{"formula": "AlCuGeSe4", "sg": "I-4", "case": "mercury on the aluminum site (HgAl), 1-in-5 replacement", "xc": "MACE-MPA-0 (machine-learned potential)", "energy of substitution [eV]": 2.03}
{"formula": "ZnMgO2", "sg": "R-3m", "case": "gold on the zinc site (AuZn), biaxially strained by -1.5% in the (0001) plane ({111} in cubic notation), 25% replaced by gold", "xc": "r2SCAN meta-GGA", "cell spin magnetic moment [μB]": 1, "highest spin moment of any atom [μB]": 0.497}
{"formula": "Fe3Ni2", "sg": "Immm", "xc": "vdW-DF-cx", "D(E) averaged from about 0.2 eV below to about 0.2 eV above EF [states/eV per atom]": 0.867, "spin polarization near the Fermi level [%]": -52.82, "highest spin moment of any atom [μB]": 2.600, "experimental value": "Fe0.6Ni0.4 (alloy, Fm-3m): ordered moment 2.44 μB (polycrystal, for Fe, 298 K, disordered, neutron scattering)"}
{"formula": "Ni2CoMn (110) surface", "sg": "Pmmm", "case": "t_film = 4.1 Å", "xc": "PET-OMat-S (machine-learned potential)", "surface energy [J m⁻²]": 1.90}
{"formula": "2H-WSe2", "xc": "HSE06 hybrid DFT", "remark": "doubtful: the step to a band edge, which was taken from another method's bands, may not hold here", "calculated max. energy gap near EF [eV]": 1.395, "calculated gap between the highest occupied and lowest unoccupied levels [eV]": 1.395, "experimental value": "band gap 1.3 eV (2H, time-resolved ARPES)"}
{"formula": "Fe (111) surface", "sg": "Fm-3m", "case": "t_film = 15.7 Å", "xc": "r2SCAN meta-GGA", "remark": "doubtful", "D(E) averaged from about 0.2 eV below to about 0.2 eV above EF [states/eV per atom]": 1.794}
{"formula": "zinc-blende BP (110) surface", "sg": "F-43m", "case": "t_film = 4.8 Å", "xc": "SCAN", "WF [eV]": 6.02}
{"formula": "InGaO3", "sg": "R3c", "case": "neutral In-on-Ga antisite, 40-atom cell, from the pure elements", "xc": "MACE-MPA-0+D3(BJ) (machine-learned potential)", "ΔEf [eV]": 0.97}
{"formula": "TiLi4O4", "sg": "Cmcm", "case": "antimony on the titanium site (SbTi), 1-in-4 replacement", "xc": "AM05", "remark": "doubtful: it includes the strain energy of another functional's geometry", "energy of substitution [eV]": 6.94}
{"formula": "rock-salt TiN (001) surface", "case": "t_film = 8.4 Å", "xc": "DFT (PBE)", "WF [eV]": 2.73, "experimental value": "TiN (Fm-3m): work function 4.6 eV"}
{"formula": "MoWN2", "sg": "Pmm2", "case": "vanadium on the tungsten site, 1-in-8 replacement", "xc": "DFT (PBE)", "D(E) averaged from about 0.4 eV below to about 0.4 eV above EF [states/eV per atom]": 0.545}
{"formula": "SnSe2", "case": "free-standing 2D crystal", "xc": "HSE06@PBE", "electron affinity (EA) [eV]": 5.02}
{"formula": "NbS2 (001) surface", "sg": "I4_1/amd", "case": "t_film = 4.8 Å", "xc": "DFT (PBEsol)", "surface energy [J m⁻²]": 0.63}
{"formula": "V2CoO6", "sg": "C2/m", "case": "neutral missing oxygen atom (Va_{O}) (site 2 of 3), supercell of 27 atoms", "xc": "DFT (PBEsol)", "cell spin magnetic moment [μB]": 9, "highest spin moment of any atom [μB]": 2.142}
{"formula": "AlSc", "sg": "R-3m", "case": "neutral interstitial hydrogen (H_{i}), +4.5% biaxial (111) strain, 32-atom supercell, Sc-rich conditions", "xc": "DFT-LDA", "remark": "doubtful: it includes the strain energy of another functional's geometry", "ΔEf [eV]": -0.30}
{"formula": "beta-WB", "case": "neutral missing boron atom (VB), 28-atom supercell, W-rich conditions", "xc": "PET-OMAD-S (machine-learned potential)", "ΔEf [eV]": -0.20}
{"formula": "Zn2Mg3O5", "sg": "Immm", "xc": "MACE-MPA-0 (machine-learned potential)", "atomic volume [Å^3/atom]": 9.9}
{"formula": "WRuO5", "sg": "Amm2", "case": "nitrogen on the oxygen site (NO) (next to 2 W), 10% N-doped, at a (100) biaxial strain of +0.75% (ordered structure's axes)", "xc": "DFT (PBEsol)", "lattice parameter a [Å]": 3.703, "lattice parameter b [Å]": 3.933, "c-axis lattice parameter [Å]": 12.37, "average distance from the dopant site to its 2 nearest neighbors [Å]": 1.845, "volumetric strain based on volume per atom [%]": -0.575}
{"formula": "CaMn2Ge2", "sg": "I4/mmm", "case": "(100) surface, 5.9 Å film", "xc": "DFT-LDA", "net magnetic moment μ [Bohr magnetons per atom]": 1.07}
{"formula": "CdCl2", "sg": "R-3m", "case": "free-standing 2D crystal, 4 ML", "xc": "PBE+D3(BJ)", "electron affinity (EA) [eV]": 4.34}
{"formula": "Al2GaInO6", "sg": "R3", "xc": "DFT (PBEsol)", "lattice parameter a [Å]": 5.008, "c-axis lattice parameter [Å]": 13.56}
{"formula": "2H-AlN (11-20) surface", "case": "t_film = 7.8 Å", "xc": "r2SCAN meta-GGA", "E_vac − E_VBM [eV]": 5.88, "experimental value": "AlN (P63mc): ionisation energy 9.5 eV (air-exposed epitaxial film, unchanged after sputter and anneal, synchrotron ARUPS)"}
{"formula": "MoWGe2Si2 (010) surface", "sg": "Amm2", "case": "t_film = 4.6 Å", "xc": "revPBE", "calculated Eg [eV]": 0.00}
{"formula": "hexagonal InN (11-20) surface", "case": "t_film = 5.3 Å", "xc": "DFT (PBEsol)", "mean NN distance [Å]": 2.089, "height difference between the highest and lowest nuclei in the film [Å]": 3.633, "smallest interatomic separation [Å]": 2.063}